{"compound": "As3 Cu1 Ge2 (010) surface", "space_group": "Cc", "system": "11.9 Å thick layer", "method": "HSE06", "remark": "doubtful: the gap is so narrow that the bands may be crossed or inverted", "theoretical minimum vertical band gap [eV]": 0.556}
{"compound": "Pb2SeTe", "space_group": "P4/nmm", "system": "(001) surface, 12.6 Å film", "lab value": "bulk PbSe0.5Te0.5 (alloy, Fm-3m): band gap 0.3 eV (300 K, optical gap)", "method": "HSE12", "theoretical minimum vertical band gap [eV]": 1.260}
{"compound": "strontium hafnium phosphide SrHfP2", "space_group": "R3m", "system": "(11-20) surface, 5.7 Å thick layer", "method": "HSE06", "theoretical minimum vertical band gap [eV]": 0.640}
{"compound": "calcium magnesium oxide (CaMgO2)", "system": "(010) slab, thickness of about 9 Å, with substitution of the outermost Mg by Zn", "method": "HSE06", "theoretical minimum vertical band gap [eV]": 4.220}
{"compound": "Ge1 In2 Te1 (110) surface", "space_group": "I-42d", "system": "6.8 Å thick layer", "method": "HSE06", "theoretical minimum vertical band gap [eV]": 1.019}
{"compound": "TlCu3Se2", "space_group": "C2/m", "method": "HSE06", "theoretical minimum vertical band gap [eV]": 1.119}
{"compound": "MgCdHgS3", "space_group": "Imm2", "system": "(010) surface, 10.3 Å film", "method": "HSE06", "theoretical minimum vertical band gap [eV]": 2.365}
{"compound": "cubic barium fluoride", "space_group": "Fm-3m", "lab value": "smallest direct gap 11.0 eV (fluorite, single crystal, Γ15-Γ1 interband transition, above exciton peak, reflection spectra)", "method": "HSE06", "theoretical minimum vertical band gap [eV]": 8.843}
{"compound": "Cl1 Cs1 H1 Rb1 (11-20) surface", "space_group": "R3m", "system": "4.5 Å thick layer", "method": "HSE06", "theoretical minimum vertical band gap [eV]": 3.711}
{"compound": "In2SeS", "space_group": "P63mc", "system": "sheet, 2 layers", "method": "HISS", "theoretical minimum vertical band gap [eV]": 2.424}
{"compound": "Hf3 P1 Te3 (010) surface", "space_group": "P21/m", "system": "3.8 Å thick layer", "method": "HSE06", "remark": "doubtful", "theoretical minimum vertical band gap [eV]": 0.362}
{"compound": "gallium aluminum sulfide GaAlS3", "space_group": "Pnma", "system": "(010) surface, 5.3 Å thick layer", "method": "HSE06", "theoretical minimum vertical band gap [eV]": 3.327}
{"compound": "MgLa2HfO6", "space_group": "R-3", "system": "(11-20) surface, 5.7 Å film", "method": "HISS", "theoretical minimum vertical band gap [eV]": 5.654}
{"compound": "barium gallium tin antimonide BaGaSnSb3", "space_group": "P21/m", "system": "(010) surface, 4.5 Å thick layer", "method": "PBEsol", "theoretical minimum vertical band gap [eV]": 0.589}
{"compound": "aluminum monoxycarbide (Al2CO)", "space_group": "I-42d", "system": "(110) surface, 6.2 Å thick layer", "method": "rVV10", "theoretical minimum vertical band gap [eV]": 1.817}
{"compound": "magnesium indium bromide MgInBr3", "space_group": "Pnma", "method": "LDA", "theoretical minimum vertical band gap [eV]": 2.371}
{"compound": "F8 Ge2 Sn1", "space_group": "C2/m", "system": "2D slab, 2 ML", "method": "vdW-DF3-opt2", "theoretical minimum vertical band gap [eV]": 3.442}
{"compound": "ordered Mg0.25Zn0.75O", "system": "(100) slab, thickness of about 11 Å, with substitution of the outermost Zn by Cd", "method": "HSE06", "theoretical minimum vertical band gap [eV]": 2.483}
{"compound": "BaZnO2", "space_group": "Pna21", "system": "(010) surface, 11.0 Å film", "method": "HSE06", "theoretical minimum vertical band gap [eV]": 3.533}
{"compound": "As1 In3 P2 (10-10) surface", "space_group": "P63mc", "system": "7.3 Å thick layer", "method": "HSEsol", "theoretical minimum vertical band gap [eV]": 1.622}
{"compound": "ordered Mg0.2Hg0.4Zn0.4Te (100) surface", "space_group": "I-4m2", "system": "8.9 Å thick layer", "method": "HSEsol", "theoretical minimum vertical band gap [eV]": 1.711}
{"compound": "CaAl2Se4", "space_group": "I422", "system": "(100) surface, 14.9 Å film", "method": "GW (G0W0 from r2SCAN)", "theoretical minimum vertical band gap [eV]": 4.595}
{"compound": "ordered Mg0.2Cd0.8O", "system": "(001) slab, roughly 9 angstroms thick", "method": "HSE12s", "theoretical minimum vertical band gap [eV]": 2.214}
{"compound": "gallium aluminum arsenide Ga2AlAs3", "space_group": "Cc", "system": "(010) surface, 10.4 Å thick layer", "method": "HISS+SOC", "theoretical minimum vertical band gap [eV]": 2.182}